DFT results

alpha-PbO2-type GeO2 (space group Pbcn) by rigid-ion Morse (force field) => atomic volume 9 Å³/atom; vs experiment: GeO2 (P42/mnm): volume = 9.23 Å³/atom (diffraction)
BiVS2Se2 (space group Pm), two-dimensional crystal, 1 layer by LDA => workfunction 5.7 eV
Ba2LaSbO6 (space group C2/m) by MACE-MPA-0 (machine-learned potential) => atomic volume 17 Å³/atom
(0001) rhombohedral In2O3 surface, 7.2 Å film by HSE06 => computed lowest direct bandgap 3.065 eV; vs experiment: In2O3 (Ia-3): optical gap = 3.75 eV (undoped)
CrTiN2 (space group P4/mmm), Co-for-Cr substitution, 1 in 8 by PBEsol => cell parameter a 2.942 Å, c-axis lattice parameter 4.134 Å, mean dopant-site bond length (CN = 6) 2.116 Å, change in average atomic volume 0.101 %
ordered Si0.5Ge0.5 (space group Cm) by PBEsol => computed largest eigenvalue gap in the neighborhood of the Fermi level 0.392 eV, computed HOMO-LUMO gap 0.392 eV; vs experiment: Si0.5Ge0.5 (alloy, amorphous): optical gap = 1.45 eV (film, hydrogenated a-Si,Ge:H, about 50 at.% Ge, glow discharge, Tauc plot)
Ti4Al2CN (space group P-3m1), (10-10) surface, 7.8 Å film by PBE (remark: doubtful: it includes the strain energy of another functional's geometry) => surface formation energy 2.5 J/m2
Ta2C, (10-10)-oriented film, about 8 Å thick, with Nb for the outermost Ta by RPBE => DOS near E_F (about ±0.2 eV) 0.739 states/eV per atom